TcTi in Pm3̄m by DFT-r2SCAN => volume 14.8 Å³ per atom [measured: volume = 15.04 Å³/atom (diffraction)]
Sc₇NBr₁₂ in R3̄ by r2SCAN+rVV10 => volume 24.3 Å³ per atom
Al₃GaZn₄Sr₂ in P4̄m2 by DFT-r2SCAN => volume 20.6 Å³ per atom
CuCaO₂ in C2/m by DFT-r2SCAN => volume 12.2 Å³ per atom
W₂DyRbO₈ in P3̄m1 by DFT-r2SCAN => volume 19.9 Å³ per atom
GaMnMgO₄ in P4₁22 by r2SCAN+U => volume 10.6 Å³ per atom
Cu₅Pt₅Y₂ in Pmmm by DFT-r2SCAN => volume 16.2 Å³ per atom
InZrSc₆ in P4/mmm by DFT-r2SCAN => volume 23.8 Å³ per atom
Cu₄Pd₈La in I4/mmm by DFT-r2SCAN => volume 15.2 Å³ per atom
AgCuPt₂ in R3m by DFT-r2SCAN => volume 14.8 Å³ per atom
Sn₂SeS₃ in R3̄m by r2SCAN+rVV10 => volume 24.2 Å³ per atom
CaMg2(PO4)2 in P-3 by DFT-r2SCAN => volume 13.4 Å³ per atom
PtIn2Bi2Se2 in C2/m by r2SCAN+rVV10 => volume 26.5 Å³ per atom
NaFr₃Br₄ in Cmmm by r2SCAN+rVV10 => volume 44.0 Å³ per atom
TaTi₃Sr₄O₁₂ in Im3̄m by r2SCAN+U => volume 12.3 Å³ per atom
Au₁₂Ag₆Cu in R3̄ by DFT-r2SCAN => volume 17.1 Å³ per atom
C₈H₂₀AuF₆N₄P in C2/m by r2SCAN+rVV10 => volume 8.9 Å³ per atom [measured: volume = 9.40 Å³/atom (90 K, diffraction)]
NpInNa₂Cl₆ in R3 by r2SCAN+rVV10 => volume 28.2 Å³ per atom
PaLa₂K₂S₆ in C2/m by r2SCAN+rVV10 => volume 30.5 Å³ per atom
NbTaO₅ in P2₁/c by DFT-r2SCAN => volume 17.7 Å³ per atom
HgMgSe₂ in Cm by r2SCAN+rVV10 => volume 24.9 Å³ per atom
FeLa₄Ge in P1̄ by DFT-r2SCAN => volume 29.8 Å³ per atom
RbP₁₁ in P2₁/m by r2SCAN+rVV10 => volume 23.6 Å³ per atom
AlAg₃Pd₁₂ in P4/mmm by DFT-r2SCAN => volume 15.2 Å³ per atom
PuCsCl₅ in Immm by r2SCAN+U => volume 34.6 Å³ per atom
TlAuRbSb in Amm2 by r2SCAN+rVV10 => volume 32.6 Å³ per atom
MgFe₄P₄O₁₆ in P1 by r2SCAN+U => volume 13.5 Å³ per atom
ScTiPd4 in Cmcm by DFT-r2SCAN => volume 15.8 Å³ per atom
C₈H₁₂Ag₂N₄O₆S in C2/c by r2SCAN+rVV10 => volume 9.7 Å³ per atom
PdCuNaF₆ in P4₂nm by DFT-r2SCAN => volume 12.5 Å³ per atom
ZrU₂Tl₂Se₆ in C2/m by r2SCAN+rVV10 => volume 30.4 Å³ per atom
Sn₂Au₄Ba₃ in C2/m by DFT-r2SCAN => volume 30.9 Å³ per atom